DFT results

rhombohedral Rb₂AgCrCl₆ (R-3), point defect Br_Cl, 1 out of 18 | r²SCANh | calculated widest band gap in the vicinity of the Fermi level: 2.451 eV | calculated energy gap between occupied and unoccupied states: 2.451 eV | total magnetization of the cell: 9 Bohr magnetons | maximum atom-resolved spin moment: 2.884 Bohr magnetons
orthorhombic Na₂ZnSn₂S₆ (Fdd2), point defect Sb_Sn, 1 out of 8 | PBEsol+D3(BJ) (remark: doubtful) | calculated widest band gap in the vicinity of the Fermi level: 0.459 eV; vs experiment: undoped Na2ZnSn2S6 (orthorhombic, Fdd2): band gap 2.71 eV
SnSiGe2 (P1) | HSE03 | calculated widest band gap in the vicinity of the Fermi level: 0.522 eV | calculated energy gap between occupied and unoccupied states: 0.522 eV
high-pressure UO₃, point defect Nb_U, 1 out of 8 | r²SCAN (remark: doubtful) | calculated widest band gap in the vicinity of the Fermi level: 1.346 eV; vs experiment: undoped UO3 (Pm-3m): band gap 2.17 eV (experimental value quoted from Idriss)
tetragonal Fr₂LiYAt₆ (I4/mmm), point defect Br_At, 1 out of 18 | r²SCAN | calculated widest band gap in the vicinity of the Fermi level: 3.048 eV | calculated energy gap between occupied and unoccupied states: 3.048 eV
HfSn2GeO8 (P-4m2), neutral O vacancy (next to 1 Ge and 2 Sn), 24-atom cell | DD-r²SCANH | calculated widest band gap in the vicinity of the Fermi level: 3.066 eV | calculated energy gap between occupied and unoccupied states: 3.066 eV
LiZn2GaSe4 (I-42m), Al substituting for Ga, 1 in 4 | HSE06 | calculated widest band gap in the vicinity of the Fermi level: 2.772 eV | calculated energy gap between occupied and unoccupied states: 2.772 eV
BaS3 (P21212), Ca substituting for Ba (10-fold site), 1 in 8 | HSE06 | calculated widest band gap in the vicinity of the Fermi level: 2.111 eV | calculated energy gap between occupied and unoccupied states: 2.111 eV; vs experiment: BaS3 (P-421m): band gap 2.51 eV (nanostructure, diffuse reflectance)